{"formula": "SnGe3 (100)", "sg": "C2", "case": "16.7 Å slab, dangling bonds saturated with H", "xc": "r2SCAN meta-GGA", "ionization potential [eV]": 4.4}
{"formula": "TlCdAsBr6", "sg": "P312", "case": "(11-20) surface, 3.5 Å film", "xc": "r2SCAN+SOC", "remark": "doubtful: it includes the strain energy of another functional's geometry", "surface energy [J/m²]": 0.1}
{"formula": "NiRh7Pd2", "sg": "C2", "xc": "DFT (PBEsol)", "volume [Å³ per atom]": 13}
{"formula": "Fe2Co3Si3", "sg": "Amm2", "xc": "HSE06 hybrid DFT", "density of states within about 0.4 eV of the Fermi level [states/eV per atom]": 0.274, "spin polarisation near the Fermi level [%]": -19.85, "largest spin moment on one atom [μB]": 3.009}
{"formula": "La2Ir4ZnGe3", "sg": "P-4m2", "case": "neutral germanium antisite on the iridium site (Ge_Ir) (site 1 of 3), 30-atom supercell, referenced to the pure elements", "xc": "r2SCAN+rVV10", "defect formation energy [eV]": 1.7}
{"formula": "Cr3HfTi2N6", "sg": "P3m1", "case": "neutral nitrogen vacancy defect (Vac_N) (site 2 of 6), 48-atom supercell", "xc": "DFT (PBEsol)", "density of states within about 0.4 eV of the Fermi level [states/eV per atom]": 0.505, "spin polarisation near the Fermi level [%]": 17.06, "net spin moment of the cell [μB]": 23.99, "largest spin moment on one atom [μB]": 2.132}
{"formula": "RuSe2", "sg": "C2/m", "case": "nanosheet, 3 layers thick", "xc": "rMS-RPBEl", "electron affinity [eV]": 4.1}
{"formula": "PdNiGeSi (100)", "sg": "Pmn21", "case": "film thickness 6.7 Å", "xc": "r2SCAN meta-GGA", "density of states within about 0.2 eV of the Fermi level [states/eV per atom]": 0.395}
{"formula": "TaW2S3Se3", "sg": "Cm", "case": "sheet, 1 layer", "xc": "r2SCAN+D3(BJ)", "remark": "doubtful", "work function [eV]": 5.3}
{"formula": "Pd2InF8", "sg": "C2/m", "case": "neutral H interstitial, 33-atom cell", "xc": "r2SCAN+SOC", "remark": "doubtful: the average over energy may be far from the value at the Fermi level itself, and can even change the other way", "density of states within about 0.4 eV of the Fermi level [states/eV per atom]": 0.216}
{"formula": "LaYFe2CSi2", "sg": "Cm", "xc": "r2SCAN meta-GGA", "bulk modulus [GPa]": 106}
{"formula": "Li2AgAsS4", "sg": "I-42m", "xc": "MACE-MPA-0+D3(BJ) (machine-learned potential)", "elastic constant C44 [GPa]": 15.40, "Poisson's ratio (Hill average)": 0.355, "longitudinal speed of sound in a polycrystal [km/s]": 3.992, "transverse speed of sound in a polycrystal [km/s]": 1.891, "elastic Debye temperature [K]": 232.8}
{"formula": "Au2Al (110)", "sg": "Fm-3m", "case": "film thickness 17.0 Å", "xc": "DFT (PBEsol)", "work function [eV]": 4.7}
{"formula": "Mg6In2N (111)", "sg": "Fm-3m", "case": "film thickness 15.3 Å", "xc": "HSE06 hybrid DFT", "remark": "doubtful: it includes the strain energy of another functional's geometry", "surface energy [J/m²]": 0.6}
{"formula": "Cu3O2F2 (010)", "sg": "P21/c", "case": "film thickness 6.0 Å", "xc": "DFT (PBEsol)", "remark": "doubtful", "work function [eV]": 5.6}
{"formula": "YZrZn2", "sg": "P4/mmm", "case": "(110) surface, 7.2 Å film", "xc": "DFT (PBEsol)", "surface energy [J/m²]": 1.4}
{"formula": "Au2Cu3Zn3", "sg": "Pmmm", "case": "neutral gold vacancy defect (Vac_Au), 32-atom supercell, referenced to the pure elements", "xc": "N12", "remark": "doubtful: it includes the strain energy of another functional's geometry", "defect formation energy [eV]": 1.4}
{"formula": "Ag2PdSn", "sg": "P-6m2", "xc": "DFT (PBEsol)", "lowest optical phonon at the zone centre (negative if imaginary) [cm⁻¹]": 38.45}
{"formula": "AgF2 (100)", "sg": "I4/mcm", "case": "film thickness 8.3 Å", "xc": "HSE06 hybrid DFT", "calculated smallest direct gap [eV]": 0.981, "experiment": "bulk AgF2 (alpha-AgF2, Pbca): band gap = 2.2 eV (ceramic, spectroscopic ellipsometry)"}
{"formula": "CdSnPAs", "sg": "I212121", "xc": "DFT (PBEsol)", "shear modulus (Hill average) [GPa]": 26.58, "Young's modulus (Hill average) [GPa]": 69.36, "Poisson's ratio (Hill average)": 0.305, "longitudinal speed of sound in a polycrystal [km/s]": 4.230, "transverse speed of sound in a polycrystal [km/s]": 2.241, "elastic Debye temperature [K]": 250.3}
{"formula": "SnSi3As4S4", "sg": "P1", "xc": "r2SCAN+D3(BJ)", "volume [Å³ per atom]": 24}
{"formula": "BaCuSn (010)", "sg": "C2/m", "case": "film thickness 4.4 Å", "xc": "HSE06 hybrid DFT", "work function [eV]": 2.4}
{"formula": "Sr8Si3GeO16", "sg": "P1", "xc": "DFT (PBEsol)", "mean electron mass [electron masses]": 0.44}
{"formula": "Ti4Rh5Cu", "sg": "P4/mmm", "case": "neutral copper vacancy defect (Vac_Cu), 40-atom supercell", "xc": "r2SCAN meta-GGA", "mean outward shift of the defect site's first shell of neighbours [Å]": -0.036, "largest shift of a host atom [Å]": 0.052}